Relaxed structures from a DFT study of interstitial Ti in Sb2Te3 (R-3m)

They can include metastable forms and reference structures, such as a clean host or a free molecule. Learned potentials proposed many of the starting structures, and made any amorphous part.

A periodic cell (20 Sb, 30 Te and 1 Ti atoms, charge +2, net moment 2 μB), relaxed in DD-RSH-CAM:
51
Lattice="10.7161 -3.7122 0 -4.2864 2.4748 -10.3073 0 14.8487 0" pbc="T T T"
Te -0.006 9.928 -10.289
Te 4.301 9.92 -10.293
Te 2.154 13.662 -10.277
Sb 6.457 8.627 -8.493
Sb 4.293 4.873 -8.382
Sb -2.162 8.558 -8.367
Sb 2.13 8.696 -8.355
Sb -2.087 16.118 -8.369
Sb 6.421 1.195 -8.327
Sb 2.157 1.264 -8.295
Sb 0.018 4.985 -8.322
Sb 0.074 12.442 -8.301
Sb 4.265 12.395 -8.323
Te 6.402 3.706 -6.664
Te 4.228 7.421 -6.658
Te -2.124 11.136 -6.692
Te 4.256 0.048 -6.616
Te -2.146 3.749 -6.647
Te 2.139 3.764 -6.636
Te -0.024 7.456 -6.649
Te 2.119 11.183 -6.618
Te 6.427 11.241 -6.63
Te -0.008 14.912 -6.613
Ti 6.424 8.709 -5.202
Te 6.442 -1.185 -3.695
Te -0.01 2.45 -3.725
Te 4.274 2.506 -3.67
Te 8.579 2.501 -3.699
Te 2.139 6.176 -3.686
Te 0.048 9.904 -3.659
Te 8.633 9.906 -3.667
Te 2.177 13.602 -3.674
Te 6.435 6.213 -3.645
Te 4.288 9.918 -3.608
Sb -0.036 4.92 -2.064
Sb 8.543 -2.429 -2.018
Sb 2.141 1.216 -2.014
Sb 6.429 1.328 -1.991
Sb 8.62 4.978 -1.978
Sb 2.097 8.606 -1.962
Sb 4.335 12.496 -1.965
Sb 4.21 4.967 -1.929
Sb 0.074 12.353 -1.905
Sb 6.413 8.703 -1.826
Te 10.701 -3.696 -0.009
Te 4.289 0.037 -0.022
Te 8.56 0.018 -0.015
Te 2.121 3.729 -0.021
Te 6.438 3.754 -0.004
Te -0.014 7.423 -0.042
Te 2.154 11.153 -0.011

A periodic cell (20 Sb, 30 Te and 1 Ti atoms, net moment 2 μB), relaxed in DD-RSH-CAM:
51
Lattice="10.7161 -3.7122 0 -4.2864 2.4748 -10.3073 0 14.8487 0" pbc="T T T"
Te -0.021 2.478 -10.286
Te 4.294 2.46 -10.305
Te 2.164 6.234 -10.296
Te -0.002 9.917 -10.275
Te 4.33 9.887 -10.262
Te 2.166 13.627 -10.273
Sb 6.428 1.186 -8.373
Sb -2.136 8.534 -8.393
Sb 2.104 8.674 -8.413
Sb 2.132 1.248 -8.335
Sb 4.294 4.861 -8.322
Sb 0.024 4.958 -8.335
Sb 6.445 8.542 -8.324
Sb 0.085 12.416 -8.313
Sb 4.302 12.377 -8.253
Sb -2.162 16.076 -8.28
Te 4.251 0.052 -6.66
Te -2.122 3.729 -6.672
Te -2.108 11.039 -6.706
Te 6.428 3.691 -6.645
Te 2.137 3.757 -6.618
Te 4.205 7.383 -6.623
Te -0.038 7.453 -6.642
Te 2.124 11.153 -6.616
Te -0.012 14.881 -6.582
Te 6.386 11.549 -6.338
Ti 6.427 8.839 -5.4
Te 0.009 2.348 -3.762
Te 6.447 -1.147 -3.663
Te 8.556 2.484 -3.67
Te 2.147 6.12 -3.74
Te 6.443 6.205 -3.731
Te 0.049 9.866 -3.684
Te 8.568 9.857 -3.673
Te 2.194 13.511 -3.662
Te 4.287 2.465 -3.649
Te 4.357 9.887 -3.599
Sb 8.571 -2.416 -2.061
Sb 2.069 1.203 -2.027
Sb -0.047 5.014 -1.99
Sb 4.241 4.956 -1.997
Sb 8.569 4.982 -2.032
Sb 2.093 8.581 -1.996
Sb 6.393 1.271 -1.922
Sb 6.476 8.68 -1.864
Sb 0.105 12.299 -1.879
Sb 4.297 12.425 -1.9
Te 2.139 3.664 -0.054
Te -0.001 7.349 -0.102
Te 2.137 11.095 -0.035
Te 10.705 11.106 -0.009

A periodic cell (20 Sb, 30 Te and 1 Ti atoms, charge +1, net moment 3 μB), relaxed in DD-RSH-CAM with forces of up to 0.10 eV/Å left:
51
Lattice="10.7161 -3.7122 0 -4.2864 2.4748 -10.3073 0 14.8487 0" pbc="T T T"
Te -0.017 9.918 -10.278
Te 4.308 9.919 -10.277
Te 2.155 13.669 -10.25
Sb 6.476 8.631 -8.56
Sb 2.116 8.696 -8.373
Sb -2.08 16.106 -8.36
Sb 6.421 1.194 -8.333
Sb 2.157 1.26 -8.284
Sb 4.285 4.891 -8.348
Sb 0.018 4.973 -8.341
Sb -2.155 8.563 -8.333
Sb 0.087 12.434 -8.32
Sb 4.257 12.404 -8.34
Te 6.401 3.693 -6.655
Te -2.148 3.751 -6.654
Te -0.024 7.445 -6.652
Te 4.23 7.411 -6.692
Te -2.117 11.118 -6.724
Te 6.432 11.246 -6.653
Te 4.253 0.052 -6.62
Te 2.123 3.771 -6.628
Te 2.132 11.181 -6.625
Te -0.009 14.902 -6.61
Ti 6.441 8.717 -5.254
Te 6.45 -1.187 -3.694
Te -0.007 2.446 -3.703
Te 4.272 2.502 -3.669
Te 8.583 2.508 -3.678
Te 2.131 6.179 -3.675
Te 0.049 9.89 -3.668
Te 2.184 13.595 -3.685
Te 6.432 6.23 -3.613
Te 4.34 9.891 -3.59
Te 8.611 9.893 -3.623
Sb 8.557 -2.396 -1.977
Sb 2.11 1.252 -1.983
Sb 6.414 1.326 -1.991
Sb -0.043 4.952 -2.03
Sb 8.604 4.982 -1.976
Sb 2.085 8.62 -1.962
Sb 4.324 12.52 -2.006
Sb 4.206 4.967 -1.935
Sb 0.066 12.367 -1.944
Sb 6.403 8.708 -1.815
Te 4.29 0.039 -0.023
Te 8.56 0.013 -0.018
Te 2.122 3.705 -0.027
Te 6.439 3.753 0
Te -0.009 7.399 -0.049
Te 2.165 11.145 -0.002
Te 10.707 11.14 -0.02

A periodic cell (20 Sb, 30 Te and 1 Ti atoms, charge +3, atomic moments summing to 0.8 μB), relaxed in r2SCAN+rVV10:
51
Lattice="10.7161 -3.7122 0 -4.2864 2.4748 -10.3073 0 14.8487 0" pbc="T T T"
Te 4.291 2.489 -10.297
Te 2.17 6.239 -10.3
Te -0.024 9.919 -10.221
Te 2.138 13.676 -10.224
Sb 6.446 8.646 -8.56
Sb 2.055 8.746 -8.374
Sb 4.214 12.427 -8.405
Sb -2.089 16.092 -8.394
Sb 6.431 1.154 -8.324
Sb 2.175 1.287 -8.276
Sb 4.314 4.853 -8.332
Sb 0.017 5.012 -8.315
Sb -2.194 8.55 -8.347
Sb 0.052 12.504 -8.211
Te -2.126 3.701 -6.66
Te 4.374 7.514 -6.668
Te 6.421 11.096 -6.719
Te -2.208 11.171 -6.667
Te 4.277 0.03 -6.619
Te 6.414 3.656 -6.644
Te 2.16 3.771 -6.61
Te -0.03 7.481 -6.624
Te 2.106 11.194 -6.609
Te -0.017 14.951 -6.562
Ti 6.436 8.752 -5.15
Te 6.453 -1.133 -3.684
Te -0.008 2.432 -3.73
Te 4.292 2.519 -3.654
Te 8.575 2.482 -3.727
Te 2.164 6.129 -3.732
Te 0.051 9.88 -3.695
Te 8.548 9.861 -3.665
Te 2.176 13.594 -3.687
Te 6.425 6.289 -3.617
Te 4.369 9.892 -3.625
Sb -0.046 4.926 -2.083
Sb 8.518 -2.414 -2.044
Sb 2.134 1.226 -2.026
Sb 6.438 1.364 -1.955
Sb 8.612 4.976 -2.003
Sb 2.035 8.532 -2.029
Sb 4.333 12.539 -2.001
Sb 4.223 4.963 -1.894
Sb 0.107 12.317 -1.858
Sb 6.386 8.709 -1.761
Te -0.01 7.395 -0.108
Te 2.201 11.154 -0.093
Te 4.306 0.031 -0.019
Te 2.132 3.727 -0.002
Te 8.582 7.431 -0.009
Te 10.7 11.129 -0.013

A periodic cell (20 Sb and 30 Te atoms), relaxed in HSE06:
50
Lattice="10.7161 -3.7122 0 -4.2864 2.4748 -10.3073 0 14.8487 0" pbc="T T T"
Te 0.001 9.891 -10.304
Sb 2.131 1.222 -8.373
Sb 2.147 8.635 -8.387
Sb -2.135 8.656 -8.376
Sb 4.282 12.366 -8.353
Sb -2.139 16.084 -8.37
Sb 6.42 1.225 -8.326
Sb 0 4.942 -8.336
Sb 4.288 4.916 -8.341
Sb 6.417 8.659 -8.304
Sb 0.024 12.372 -8.323
Te 4.266 0.004 -6.671
Te -2.156 3.715 -6.666
Te 2.129 3.716 -6.673
Te 6.403 3.712 -6.67
Te -0.017 7.434 -6.682
Te 4.264 7.437 -6.666
Te 2.126 11.137 -6.679
Te -2.152 11.15 -6.665
Te 6.41 11.155 -6.666
Te -0.017 14.863 -6.669
Te 6.454 -1.25 -3.657
Te 4.294 2.458 -3.657
Te 8.594 9.879 -3.653
Te 0.016 2.467 -3.645
Te 8.587 2.459 -3.648
Te 2.157 6.168 -3.643
Te 6.445 6.17 -3.646
Te 0.016 9.882 -3.645
Te 4.297 9.88 -3.643
Te 2.159 13.588 -3.642
Sb 8.571 -2.472 -1.993
Sb 2.128 1.244 -1.991
Sb 6.415 1.231 -2
Sb 8.565 4.956 -1.971
Sb 2.123 8.66 -1.982
Sb 6.44 8.654 -1.991
Sb -0.01 4.979 -1.94
Sb 4.268 4.95 -1.94
Sb 0.014 12.376 -1.94
Sb 4.271 12.365 -1.944
Te 4.287 -0.011 -0.004
Te 8.571 -0.004 0
Te 2.143 3.715 -0.008
Te 6.425 3.704 -0.007
Te 0.001 7.422 -0.007
Te 8.573 7.417 -0.007
Te 2.141 11.136 -0.02
Te 6.429 11.132 -0.005
Te 0.001 14.844 -0.01
